Calculated properties

crystal, symmetry, system, functional, remark, result, lab value
ordered IrGe0.25Si0.75, R3, -, vdW-DF-cx, doubtful, density of states N(E) averaged over approximately EF ± 0.2 eV 0.104 states/eV per atom, -
Mg2 O3 Zn1, P3m1, -, LDA, -, conduction-band effective mass 0.32 m0, -
MnVNP, Cc, "+1.6% biaxial strain in the (001) plane, other dimensions held", rev-vdW-DF2, "doubtful: the average over energy may be far from the value at the Fermi level itself, and can even change the other way", density of states N(E) averaged over approximately EF ± 0.4 eV 0.823 states/eV per atom, -
cubic CsPbBr3, Pm-3m, -1.2% uniaxial strain along [110], GGA-PBEsol, -, average volume per atom 40.4 Å3/atom, unstrained CsPbBr3 (Pm-3m): volume 40.45 Å³/atom (diffraction)
C3 Ge3 Hf1 Si5, Pm, -, PET-OMat-S (machine-learned potential), without LO-TO splitting, highest-frequency Γ mode without LO–TO splitting 811 cm⁻¹, -
Sn2GeSiO8, Cmmm, -, LAK, -, conduction-band effective mass 0.26 m0, -
RbAlPBr, Cc, +1% biaxial strain in the (100) plane, PBE+D3(BJ), -, conduction-band effective mass 0.29 m0, -
ordered Hg0.5Zn0.5Se, P6_3mc, on the lattice of HgZnS2, Stillinger-Weber (force field), -, C44 28.66 GPa; ν (Hill average) 0.381; longitudinal sound velocity vl (polycrystalline) 3.939 km/s; S-wave velocity of the polycrystalline material 1.729 km/s; Debye characteristic temperature from elastic data 206.4 K, -
Mn2PI, R-3m, -, MACE-MPA-0 (machine-learned potential), -, average volume per atom 20.2 Å3/atom, -
ordered Ga0.5Al0.5N, P3m1, +2% biaxial strain in the (0001) plane, GW (G₀W₀@PBE), -, theoretical VBM–CBM gap 3.96 eV, -
Ag5 Ni1 Sn2, Pmm2, -1% uniaxial strain along [100], LDA, -, average volume per atom 16.6 Å3/atom, -
ordered In0.25Ga0.75Te, P3m1, -, PBE+D3(BJ), doubtful, density of states N(E) averaged over approximately EF ± 0.2 eV 0.021 states/eV per atom, -
ordered SnS0.25Se1.75, P3m1, -, LDA, -, density of states N(E) averaged over approximately EF ± 0.4 eV 0.401 states/eV per atom, -
Co1 Ge1, Pm-3m, on the lattice of RuGe, GGA-PBE, -, average vF 5.213 10⁵ m/s; maximum local spin moment 0.933 Bohr magnetons, -
Fe1 Mn1 Ni5 Pt1, Pmm2, on the lattice of MnFeCoNi5, GGA-PBE, -, net magnetic moment μ 1.16 μB per atom, -
C3 Mo1 Nb1 W1, P-6m2, P-6m2 order with 14% unlike pairs, LDA, -, density of states N(E) averaged over approximately EF ± 0.4 eV 0.398 states/eV per atom, -